Simulation summary

* K2YSbTe4 (P2/m), neutral vacancy on the Y sublattice, 32-atom cell: TM (remark: doubtful: the moment doesn't fit the electron count, so bands are partly filled on this k-mesh) computed widest gap near the Fermi level 1.222 eV, computed gap between filled and empty levels 0.000 eV
* InSb3S2Te4 (P1), neutral Sb vacancy (site 2 of 3), 30-atom cell: HSE06+D3(BJ) computed widest gap near the Fermi level 0.503 eV, computed gap between filled and empty levels 0.000 eV
* MgGa2SnN4 (I-42m): DD-PBE0 computed widest gap near the Fermi level 2.383 eV, computed gap between filled and empty levels 2.383 eV
* In2Ga6Se7S (P3m1), neutral Ga-on-In antisite (site 1 of 2), 48-atom cell: HISS computed widest gap near the Fermi level 1.946 eV, computed gap between filled and empty levels 1.946 eV
* Pb7S5Se2 (C2/m), Bi substitutional on Pb (site 1 of 4), 1 in 21: HSE06 computed widest gap near the Fermi level 0.736 eV, computed gap between filled and empty levels 0.000 eV
* Ag3CuI4 (I-42m), neutral vacancy on the Cu sublattice, 32-atom cell: r²SCAN computed widest gap near the Fermi level 1.846 eV, computed gap between filled and empty levels 0.000 eV
* delafossite CuGaO2, Ru substitutional on Ga, 14.3% Ru: GW (G₀W₀@r²SCAN) computed widest gap near the Fermi level 1.495 eV, computed gap between filled and empty levels 1.495 eV [measured: undoped CuGaO2 (R-3m): band gap 2.55 eV (powder, optical absorption)]
* La2Ti2SiO9 (C2/m): PBE0-1/3 computed widest gap near the Fermi level 5.798 eV, computed gap between filled and empty levels 5.798 eV
* Cs5Nb2S4Cl9 (Immm), Te substitutional on Cl (site 2 of 3), 1 in 18: GW (G₀W₀@r²SCAN) (remark: doubtful) computed widest gap near the Fermi level 2.000 eV
* Cd3Hg3S4Se2 (P3m1), As substitutional on Se (next to 4 Cd), 1 in 6: M06-SX computed widest gap near the Fermi level 0.533 eV, computed gap between filled and empty levels 0.000 eV
* alpha-Ga2O3 (R-3c), Cr substituting for Ga, 1 in 16: GW (G₀W₀@HSE06) computed widest gap near the Fermi level 4.677 eV, computed gap between filled and empty levels 4.677 eV [measured: undoped Ga2O3 (α, corundum, R-3c): band gap 5.1 eV]
* BaMnPtO6 (P312): r²SCAN+rVV10 computed widest gap near the Fermi level 1.318 eV, computed gap between filled and empty levels 0.134 eV
* cotunnite HfO2 (Pnma): vdW-DF-C09 computed widest gap near the Fermi level 3.315 eV, computed gap between filled and empty levels 3.315 eV [measured: HfO2 (phase not stated): band gap 5.8 eV]
* H4NI (P4/nmm): LDA computed widest gap near the Fermi level 3.596 eV, computed gap between filled and empty levels 3.596 eV
* Cs2LiTlCl6 (Fm-3m): DD-PBE0 (remark: doubtful) computed widest gap near the Fermi level 3.842 eV
* half-Heusler NbIrGe (F-43m): PBEsol computed widest gap near the Fermi level 0.583 eV, computed gap between filled and empty levels 0.583 eV